Calculated properties

crystal	space group	case	functional	remark	result	lab value
Rb₂GeSe₃	No. 12	-	r2SCAN+rVV10	-	density 3.96 g/cm³; energy above competing phases -24 meV/atom; cohesive energy 3.33 eV/atom	-
SrSe₂S	No. 113	-	r2SCAN+rVV10	-	net moment 0.0 μB per atom	-
ordered In₀.₂Al₀.₈Sb	No. 44	-	r2SCAN	-	density 4.52 g/cm³; energy above competing phases 4 meV/atom; cohesive energy 3.21 eV/atom	-
CeCo₂GeC	No. 63	(112)-oriented surface, slab: large	learned potential, on a structure that it relaxed and DFT didn't	-	adsorption energy of H by a learned potential, on a structure that it relaxed and DFT didn't -0.976 eV	-
Ca2RhZn	P21/m	-	r2SCAN	-	surface energy of the lowest termination of the easiest face 0.47 J/m²; work function of the lowest termination of the easiest face 2.52 eV	-
Na12Co4NbO4(CO3)4(PO4)3	P1	-	HSE06	-	energy of formation -2.0 eV per atom	-
TiNb5C6	C2/m	(131) surface	the study of adsorption in HSE06 (starting from r2SCAN's structures)	-	adsorption energy of O by HSE06 0.265 eV	-
Ca₂CdZnS₄	No. 121	-	r2SCAN	-	density 3.04 g/cm³; energy above competing phases 213 meV/atom; cohesive energy 3.77 eV/atom	-
CaRhBi	No. 62	-	PBEsol	-	volume 23 Å³ per atom	-
ScCdSn	No. 65	-	r2SCAN+rVV10	-	elongation of the equilibrium shape 1.06; flatness of the equilibrium shape 1.14; share of the equilibrium shape on its main form of face 42 %; mean surface energy of the equilibrium shape 1.05 J/m²; formation energy of a 5 nm particle -0.294 eV per atom; sphericity of the equilibrium shape 0.94	-
ordered Cd₀.₂₅Zn₀.₇₅Se	No. 215	-	r2SCAN	-	binding energy of a hydrogen-like donor 18.0 meV; orbital radius of a hydrogen-like donor 40.9 Å; static permittivity that screens a point charge 9.7	-
CaPd₂Cu₃	No. 191	(20-21)-oriented surface	r2SCAN	-	work function 3.8 eV	-
Ti₂CrB₆	No. 191	(10-13)-oriented surface, slab: large	r2SCAN	-	adsorption energy of H by r2SCAN -0.92 eV; adsorption energy of Cl by r2SCAN -1.77 eV; adsorption energy of H less that of Cl by r2SCAN 0.86 eV	-
CdZn₂Te₃	No. 9	-	r2SCAN+rVV10	-	density 5.74 g/cm³; energy above competing phases 5 meV/atom; cohesive energy 2.54 eV/atom	-
BaB2S3O13	Pnma	-	HSE06	-	theoretical band gap 8.5 eV	-
orthorhombic LaGaO3	Pnma	-	a search for surface states (r2SCAN)	may differ on a face or cut of like energy	theoretical reach of empty surface states into the gap 0.76 eV; theoretical reach of filled surface states into the gap 0.32 eV; theoretical part of the gap that surface states fill 1.07 eV	-
MnFe₃Ni₆	No. 11	-	r2SCAN	-	energy of the cheapest swap of two unlike atoms 0.05 eV	-
Ti₅In₂	No. 12	-	r2SCAN	-	largest atomic moment 0.87 μB; magnetisation 0.00 T; size of the spin polarisation at Fermi level 0.00 %	-
Sr2CuF6	Cmce	-	r2SCAN+U	-	theoretical band gap 3.7 eV	-
TiV₈W₃	No. 156	(10-12)-oriented surface	r2SCAN	-	surface energy 3.1 J/m²	-
La₂SnSb	No. 63	(101)-oriented surface	r2SCAN	-	work function 3.4 eV	-
Nb₅₄C	No. 123	nonmagnetic calculation	r2SCAN+rVV10	-	volume 18 Å³ per atom	-
Ba₁₅Cu₃₂GeO₃₂	No. 119	-	r2SCAN	-	net moment 0.0 μB per atom	-
V₃Si₂O₈	No. 64	-	r2SCAN+rVV10	-	density 4.34 g/cm³; energy above competing phases 9 meV/atom; cohesive energy 6.44 eV/atom	-
melilite-type Na₂ZnV₂O₇	-	-	r2SCAN	-	density 3.14 g/cm³; energy above competing phases 12 meV/atom; cohesive energy 5.08 eV/atom	-
Na2SnTeO6	P21/c	-	r2SCAN	-	energy of formation -1.7 eV per atom	-
anti-bixbyite trimagnesium dinitride	-	-	r2SCAN+rVV10	-	theoretical band gap 2.2 eV	band gap = 2.8 eV (anti-bixbyite)
LiCu₂S₂	No. 164	(10-11)-oriented surface	r2SCAN	-	surface energy 0.3 J/m²	-
Ni₅Zn₂Si	No. 65	(110)-oriented surface, nonmagnetic calculation	r2SCAN	-	work function 4.5 eV	-
Ti₄TaMo	No. 12	-	r2SCAN	-	density 7.69 g/cm³; energy above competing phases 46 meV/atom; cohesive energy 5.41 eV/atom; states at Fermi level 1.19 per eV per atom	-
NaAuGe	Imm2	-	r2SCAN	-	volume 20 Å³ per atom	volume = 20.09 Å³/atom (diffraction)
ZnTeO4	P2/c	(100) surface	r2SCAN	-	surface energy 0.9 J/m²	-